Computed values

* ThNi2 in Cmmm: r²SCAN V/N 18.1 Å^3/atom; vs observed: ThNi2 (P6/mmm): volume = 17.47 Å³/atom (diffraction)
* AlC$_2$Nb$_4$ in Cmcm, No. 63: the RPA on formation and cohesion (on r2SCAN's orbitals) RPA cohesive energy 7.01 eV per atom, formation energy in the random phase approximation -0.55 eV per atom
* pyrochlore gadolinium ruthenate, (211) surface plane: r²SCAN γ$_{surf}$ 1.66 J/m^2
* F$_7$InLi$_4$ in P$\bar{1}$, No. 2: the RPA on formation and cohesion (on r2SCAN's orbitals) (remark: from fcc In) formation energy in the random phase approximation -2.919 eV per atom
* GaMn$_{12}$Sn$_{11}$Zr$_2$ in P$\bar{6}$m2, No. 187: r²SCAN largest atomic magnetic moment 3.65 μ_B, magnetic polarization J 0.00 T, abs(P(E$_F$)) 0.00 %, ferromagnetic stabilization energy relative to the lowest competing magnetic order -17 meV per magnetic atom
* MgS$_2$O$_7$ (magnesium pyrosulfate) in P$\bar{1}$, No. 2: HSE calculated band gap 7.87 eV
* CoC$_2$PO$_4$NH$_6$ in P$\bar{1}$, No. 2: derived from the RPA on the spins' coupling (on r2SCAN+U's orbitals) (remark: too small to rank the orders) ΔE$_{RPA}$ = E(FM) − E(lowest antiparallel order) 4 meV per magnetic atom
* InNdPt in P$\bar{6}$2m, No. 189: r²SCAN density ρ 10.91 g cm⁻³, energy relative to the most stable decomposition products -69 meV/atom, total DOS at the Fermi energy 0.82 per eV per atom
* BeGe$_2$N$_4$Zn in I$\bar{4}$2m, No. 121: AFQMC on cohesion (with the RPA's size correction) E$_{coh}$ (AFQMC) 4.58 eV per atom, correlation share of E$_{coh}$ 45.8 %
* B$_2$BiLuO$_6$ in R$\bar{3}$, No. 148, (10$\bar{1}$7) surface plane: r²SCAN (remark: perhaps lowered by a distortion) γ$_{surf}$ 0.67 J/m^2
* TaB (tantalum monoboride) in Cmcm, No. 63: r²SCAN density ρ 14.18 g cm⁻³, energy relative to the most stable decomposition products -69 meV/atom, atomisation energy per atom 7.96 eV per atom, total DOS at the Fermi energy 0.20 per eV per atom; vs observed: density = 14.3 g/cm³ (given as specific gravity)
* CoB (cobalt monoboride) in Pnma, No. 62, compare: elements: BEEF-vdW BEEF-vdW formation energy -0.339 eV per atom, BEEF-vdW ensemble spread in E$_{form}$ 0.107 eV per atom
* α-lithium aluminum hydride: r²SCAN elastic shear modulus 11 GPa, Young's modulus of elasticity 26 GPa
* AgBSe$_2$ in I$\bar{4}$2d, No. 122: G₀W₀@r2SCAN, before the exciton calculated G₀W₀ quasiparticle gap (excitonic effects neglected) 2.74 eV
* CuFe$_2$GaTe$_4$ in I$\bar{4}$2m, No. 121: r2SCAN+rVV10 V/N 27.1 Å^3/atom
* BaCdOSe in Cmcm, No. 63: r²SCAN V/N 23.2 Å^3/atom
* Cr5Ga in P-3m1, (11-22) surface: r²SCAN γ$_{surf}$ 2.33 J/m^2
* AsNdOZn in P4/nmm, No. 129: r2SCAN+rVV10 K$_0$ 82 GPa
* Ni$_2$Sc$_2$Sn in P4/mbm, No. 127, (100) surface plane, spin-restricted: r²SCAN γ$_{surf}$ 1.54 J/m^2
* C$_4$HN$_5$ in P2$_1$/c, No. 14: r2SCAN+D4 V/N 12.3 Å^3/atom; vs observed: volume = 12.52 Å³/atom (110 K, diffraction)
* Rh$_2$P (dirhodium phosphide) in Fm$\bar{3}$m, No. 225: r²SCAN net magnetization 0.00 μB/atom
* Mn$_3$S$_4$Se$_2$ in Pbca, No. 61: r²SCAN K$_0$ 62 GPa
* Cr$_8$Rh in I4/mmm, No. 139: r²SCAN ΔE$_f$ 0.02 eV per atom
* Mg$_2$O$_7$Ru$_2$ in I4$_1$22, No. 98: r²SCAN net magnetization 0.00 μB/atom
* B$_4$TiY in P6/mmm, No. 191: r2SCAN+DMFT at 600 K with a fixed double counting, paramagnetic DMFT bandgap E$_g$ in the PM phase 0.0 eV, DMFT mass enhancement 1.05, Sommerfeld coefficient γ per formula unit from DMFT 3.7 mJ/(mol K²), maximum DMFT instantaneous local moment √⟨m_z²⟩ 1.52 μ_B, DMFT long-time local moment along one axis in the paramagnetic state, maximum over sites 0.03 μ_B
* cubic FeSbV, (110) surface plane: r²SCAN WF 4.51 eV
* CdP2 in Pna21: the RPA on a reaction (on r2SCAN's orbitals) −ΔE$_{RPA}$ for O$_2$ uptake 6.40 eV per molecule
* Ba$_4$ORbSb$_3$ in I4/mcm, No. 140: r²SCAN elastic shear modulus 17 GPa, Young's modulus of elasticity 42 GPa
* Mg$_2$Si (magnesium silicide) in Fm$\bar{3}$m, No. 225: r²SCAN elastic shear modulus 51 GPa, Young's modulus of elasticity 119 GPa; vs observed: shear modulus = 47.6 GPa (Voigt average from measured stiffnesses), Young's modulus = 120 GPa (antifluorite)
* As$_2$BeK$_4$ in R$\bar{3}$m, No. 166: diffusion Monte Carlo on cohesion (with LDA's fixed nodes, against r2SCAN+rVV10) cohesive energy correction ΔE$_{coh}$ from diffusion quantum Monte Carlo -0.16 eV per atom
* InPt$_2$Zr in P6$_3$/mmc, No. 194: r²SCAN density ρ 13.21 g cm⁻³, energy relative to the most stable decomposition products 11 meV/atom, atomisation energy per atom 5.81 eV per atom, total DOS at the Fermi energy 0.52 per eV per atom
* Mg$_4$Se$_5$Zn in R3m, No. 160: HSE06+D3 calculated band gap 3.16 eV